Computed values

tetragonal barium indium vanadium oxide BaIn2V4O12 (space group I-4, #82) by PBE+U -> cell parameter a 8.113 Å, cell parameter along the c axis 10.97 Å
NiTi2 (space group Fm-3m) by PBE -> lowest optical phonon frequency at Γ (imaginary shown as negative) 220.3 cm-1
tetragonal lutetium tantalum oxide LuTaO4 (space group P-4m2, #115) by PBEsol (remark: doubtful) -> electron band mass 0.65 m_0
WTaS3Se (space group P3m1) by optB88-vdW -> cell volume per atom 19.7 Å³ per atom
marcasite-type RuAs2 (space group Pnnm), -1.5% uniaxial strain along [010] by r2SCAN -> electron band mass 0.74 m_0
Ga3InN4 (space group P-43m) by RPBE (remark: doubtful: it includes the strain energy of another functional's geometry) -> formation enthalpy -0.12 eV per atom
orthorhombic gallium aluminum phosphide Ga3AlP4 (space group Amm2, #38), at 3 GPa by HSE06@PBE -> calculated bandgap 2.21 eV
orthorhombic titanium vanadium germanide TiVGe2 (space group Pmm2, #25), shear strain of +2.25% between the [001] and [010] directions by SevenNet-0 (machine-learned potential) (remark: doubtful: it relaxed to a cell whose proportions differ from the given one's by over 8%) -> E_strain 2.041 meV per atom, shearing stress (τ) 1.799 GPa
wurtzite GaN (space group P63mc, #186) by LAK -> cell volume per atom 11.8 Å³ per atom [experiment: volume = 11.52 Å³/atom (diffraction)]
tetragonal nickel zinc bismuth arsenide Ni2Zn2BiAs (space group P4mm, #99) by PBE -> calculated bandgap 0.00 eV
hexagonal manganese cobalt nickel germanide Mn2CoNiGe2 (space group P-6m2, #187) by PBE -> near-Fermi-level density of states (DOS, window half-width ≈ 0.2 eV) 0.741 states/eV per atom, spin polarisation in the vicinity of the Fermi level -17.99 %, largest on-site spin moment 2.597 Bohr magnetons
CdMgZn2Se2Te2 (space group Cmm2) by PBE -> electron band mass 0.10 m_0
rhombohedral Mg2TiSiO6 (space group R3, #146) by PBE -> crystal density 3.755 g/cm³, mean nearest-neighbour (NN) spacing 1.871 Å, cell parameter a 4.962 Å, cell parameter along the c axis 13.72 Å, ⟨dNN⟩ (Ti site, 6-fold coordination) 1.981 Å
trigonal Hg4S2SeTe (space group P3m1, #156), same cell size and shape as Cd4S2SeTe by PBEsol -> calculated bandgap 0.00 eV
gallium sulfide GaS, ultrathin sheet by PBE (remark: doubtful) -> electron affinity 3.82 eV
rhombohedral TiCrCSi (space group R3m, #160), at 6 GPa by PBE -> cell parameter a 2.924 Å, cell parameter along the c axis 18.72 Å, crystal density 5.030 g/cm³, mean nearest-neighbour (NN) spacing 2.134 Å, ⟨dNN⟩ (Cr site, 3-fold coordination) 1.959 Å
monoclinic hafnium oxide HfO2 (space group C2/m, #12), ε_biax = +0.8% in the (100) plane by PET-OMAD-S (machine-learned potential) -> cell volume per atom 14.4 Å³ per atom [experiment: unstrained HfO2 (P21/c): volume = 11.53 Å³/atom (diffraction)]
trigonal CaGaSiH (space group P3m1, #156), same cell size and shape as CaGaGeH by PBE -> ⟨dNN⟩ (Si site, 3-fold coordination) 2.475 Å
monoclinic SnSi3O8 (space group C2/m, #12), +1% uniaxial strain parallel to [010] by PBE -> cell parameter a 8.641 Å, unit cell dimension b 5.763 Å, cell parameter along the c axis 4.386 Å, crystal density 5.034 g/cm³, mean nearest-neighbour (NN) spacing 1.826 Å, minimum first-shell coordination distance d_min of Sn 2.026 Å
SiC (space group R-3m), +0.8% uniaxial strain along [11-20] by PBEsol -> calculated bandgap 0.34 eV [experiment: unstrained SiC (phase not stated): band gap = 2.86 eV (298 K, one of two polymorphs)]
orthorhombic Fe5GeSi2 (space group Pbam, #55) by PBE -> formation enthalpy -0.20 eV per atom
orthorhombic CaZn2NSb (space group Pmmm, #47), at 1.5 GPa by PBEsol -> longest Ca bond length in the first coordination shell 2.454 Å, ΔV/V0 -1.842 %
cubic neodymium nickel carbide NdNi3C (space group Pm-3m, #221), at 6 GPa by PBEsol -> magnetic moment per atom 0.48 μ_B/atom
orthorhombic CsGdGeS4 (space group P212121, #19) by PBE+U -> cell parameter a 6.588 Å, unit cell dimension b 6.851 Å, cell parameter along the c axis 18.11 Å